First-principles data

| compound | symmetry | lab value | theory | remark | result |
|---|---|---|---|---|---|
| trigonal Te | P3121, trigonal | band gap = 0.33 eV (298 K) | B3LYP | it relaxed far from the starting structure | calculated band gap E_g 2.12 eV |
| KZn4(BO3)3 | P2/c, monoclinic | - | SCAN | - | unit cell dimension a 6.866 Å; lattice parameter b 4.981 Å; c-axis length 12.466 Å; lattice angle β 92.75 deg |
| YNiC2 | Amm2, orthorhombic | a = 3.572, b = 4.507, c = 6.032 Å (single crystal, 320 K, single-crystal X-ray diffraction, on the paper's own axes) | DFT-LDA | - | unit cell dimension a 3.528 Å; lattice parameter b 4.446 Å; c-axis length 5.874 Å |
| LaCuOS | P4/nmm, tetragonal | volume = 17.00 Å³/atom (diffraction) | PBE0 | - | volume per atom 17.0 A^3/atom |